Simulation summary

compound	symmetry	theory	volume per atom [Å³ per atom]	experiment
rhombohedral NiCrO3	No. 148	r2SCAN+rVV10	9.3	-
Pb2HfTiO6	Pmm2	HSE	13.6	-
triclinic KSbSeS	No. 1	r2SCAN+rVV10	29.8	-
monoclinic WI2Cl2	No. 12	r2SCAN+U+rVV10	30.5	-
tetragonal CsInBr4	No. 88	r2SCAN+rVV10	40.0	-
3R-WSe2	No. 160	r2SCAN+rVV10	20.7	WSe2 (P63/mmc): volume = 20.26 Å³/atom (diffraction)
trigonal La3SmO6	No. 156	r²SCAN	16.0	-
orthorhombic CsCuHfS3	No. 63	r²SCAN	23.8	-